Formula	Symmetry	Case	Functional	Remark	Mean atomic volume [Å³/atom]	measured
Na<sub>6</sub>SbBi	P-6m2, no. 187	-0.5% uniaxial deformation along [1-100]	LDA	-	28.3	-
Li4Rh2ZnPb	R3m	-	MACE-MPA-0 (machine-learned potential)	-	15.2	-
omega-phase Ti	-	-	MS2	-	17.0	Ti (P63/mmc): volume 17.66 Å³/atom (diffraction)
CaCsI<sub>2</sub>Br	Pmmm, no. 47	ε<sub>biax</sub> = -2% in the (001) plane	PET-OMat-S (machine-learned potential)	-	43.0	-
Ta5NbN3	Cm	-1% biaxial strain in the (001) plane	r2SCAN	-	13.2	-
BaCuCoAs2	F222	-	PBEsol	-	19.6	-
ordered Si<sub>0.5</sub>Ge<sub>0.5</sub>O<sub>2</sub>	P-42<sub>1</sub>m, no. 113	-	PBEsol	-	8.7	-
ordered GeS<sub>0.5</sub>Te<sub>0.5</sub>	Cm, no. 8	pressure: 8 GPa	r2SCAN	-	21.0	-
Sn<sub>2</sub>HfS<sub>6</sub>	C2/m, no. 12	-	PET-OMat-S+D3(BJ) (machine-learned potential)	-	22.4	-
SrNbSbS6	P312	-	LDA	-	24.1	-
β-InSe	-	-	PET-OMat-S+D3(BJ) (machine-learned potential)	-	29.5	-
CoFeB<sub>2</sub>	Pmn2<sub>1</sub>, no. 31	ε<sub>biax</sub> = +0.75% in the (001) plane	PBE	-	7.9	-
cubic perovskite SrNbO3	Pm-3m	-	PBEsol	-	13.0	SrNbO3 (Pnma): volume 13.07 Å³/atom (diffraction)
CoCeCaO<sub>4</sub>	Aem2, no. 39	-	LDA	-	11.3	-
ordered Cd<sub>0.5</sub>Zn<sub>0.5</sub>O	P3m1, no. 156	-	PBE	-	14.5	-
Al<sub>4</sub>TiLa	P6/mmm, no. 191	+3% uniaxial deformation along [11-20]	PET-MAD-S 1.6 (machine-learned potential)	-	20.6	-
rhombohedral TiBaO<sub>3</sub>	-	-2% uniaxial deformation along [0001]	PBE	-	13.3	unstrained TiBaO3 (R3m): volume 12.84 Å³/atom (diffraction)
Ru<sub>2</sub>TaTi	P2/m, no. 10	-	PBE	-	15.8	-
GaScYN<sub>3</sub>	P3m1, no. 156	-	r2SCAN	-	11.8	-
ordered Sc<sub>0.875</sub>In<sub>0.125</sub>N	C2/m, no. 12	+0.75% uniaxial deformation along [010]	PET-OMAD-S (machine-learned potential)	-	11.4	-
LaOCl	P4/nmm, no. 129	-	PET-OMat-S (machine-learned potential)	-	19.9	volume 19.46 Å³/atom (diffraction)
Pb2ZrNbO6	P4/mmm	-	PBEsol	-	13.7	-
AsO<sub>2</sub>	P4<sub>2</sub>/mnm, no. 136	-	r2SCAN	-	10.9	AsO2 (Pnma): volume 13.63 Å³/atom (diffraction)
Cs2AgInCl6 double perovskite	Fm-3m	+2% uniaxial strain along [111]	MACE-MPA-0+D3(BJ) (machine-learned potential)	-	29.5	unstrained Cs2AgInCl6 (Fm-3m): volume 28.68 Å³/atom (213 K, diffraction)
AlTaN<sub>2</sub>	P-3m1, no. 164	-	PBE	-	9.8	-
HgMg<sub>6</sub>S<sub>7</sub>	R-3m, no. 166	-	MACE-MPA-0 (machine-learned potential)	-	18.5	-
NbSSe	P-6m2	+3% uniaxial strain along [0001]	LDA	-	19.7	-
LiO8	C2/m	+2% biaxial strain in the (001) plane	PBE+D3(BJ)	-	10.7	-
CoS<sub>2</sub>O<sub>5</sub>	C2/c, no. 15	-	PBE+U	-	13.4	-
GaIn<sub>2</sub>YO<sub>6</sub>	R3, no. 146	-	PBEsol	-	12.2	-
2H-WTe<sub>2</sub>	-	-	r2SCAN+rVV10	-	25.8	-
Cu<sub>2</sub>SiO<sub>4</sub>	I4<sub>1</sub>/amd, no. 141	+0.75% uniaxial deformation along [001]	MACE-MPA-0 (machine-learned potential)	doubtful: it relaxed to a cell whose proportions differ from the given one's by over 8%	11.8	-